AuFPSb (P3m1) was studied in PBEsol+D3(BJ), where its mean density of states in a window of roughly ±0.2 eV centred on E_F equals 0.532 states/eV per atom and its average electron speed at the Fermi level equals 4.966 10⁵ m/s. Within MACE-MPA-0 (machine-learned potential), zinc telluride (ZnTe) (P6_422) is found to have a V/N of 26.6 Å^3/atom. Measurements on ZnTe (F-43m) find a volume of 28.22 Å³/atom (diffraction). cesium silver bismuth chloride double perovskite (Fm-3m) (-3.6% biaxial strain parallel to (111)) was studied in DFT-LDA, where its theoretical smallest direct gap equals 2.414 eV. HfMoSi (Pnma) was studied in GGA-PBEsol, where its first-shell Si bond distance (max.) equals 2.875 Å. Within MACE-MPA-0+D3(BJ) (machine-learned potential), CdMgO6Zn4 (Cm) is found to have a V/N of 12.8 Å^3/atom. Within DFT-LDA, V2Pt2SSe7 (P3m1) is found to have a mean density of states in a window of roughly ±0.4 eV centred on E_F of 0.515 states/eV per atom, a DOS spin polarization near E_F of 68.92 % and a largest atomic spin magnetic moment of 1.471 μ_B. Within GGA-PBEsol, HfN6Nb5 (P-6m2) (under uniaxial strain of -1.2% in the [11-20] direction) is found to have an a-axis length of 2.978 Å, a c-axis length of 16.53 Å, a mass per unit volume of 9.584 g/cm³, an average nearest-neighbor distance of 2.187 Å, a shortest center-to-vertex distance in the Nb coordination polyhedron of 2.168 Å and a first-shell Nb bond distance (max.) of 2.209 Å. Within SCAN, CMo2Nb2P3 (P3m1) is found to have a theoretical energy band gap of 0.00 eV.